First-principles data

In4AsP3 (Cc) by DFT-PBE (remark: doubtful: the gap is so narrow that the bands may be inverted) -> mean electron mass 0.02 m_e
Zr2GeSiO8 (I-4) by DFT-PBE -> mean electron mass 1.55 m_e
In2GeSiO7 (Cm), -2% uniaxial strain along [100] by DFT-PBEsol -> mean electron mass 0.30 m_e
NbBiC2 (R3m) by r2SCAN+rVV10 -> mean electron mass 0.41 m_e
HfKAsCl2 (P-6m2) by DFT-r2SCAN (remark: doubtful) -> mean electron mass 1.19 m_e
Mg8S7Se (P3m1), -1% [0001] uniaxial strain by DFT-PBEsol -> mean electron mass 0.25 m_e
YLaAl2O6 (R3), on the lattice of YLuAl2O6 by DFT-r2SCAN -> mean electron mass 1.02 m_e
SnO2 (P3_221) by DFT-PBE -> mean electron mass 0.37 m_e; vs experiment: SnO2 (P42/mnm): electron mass = 0.3 m_e (density-of-states)
Zn2CdMg3O6 (P3m1) by DFT-PBEsol -> mean electron mass 0.25 m_e
cubic SrTiO3 (Pm-3m) by RPBE -> mean electron mass 0.56 m_e; vs experiment: electron mass = 1.8 mₑ (roughly, a density-of-states mass, at light doping, below 9 K, from the electronic specific heat, on Nb-doped single crystals)
HfGeO4 (Cmmm) by SCAN -> mean electron mass 0.36 m_e
Zr2PbBaO6 (Pmm2), -1.5% (100) biaxial strain by DFT-PBEsol -> mean electron mass 0.71 m_e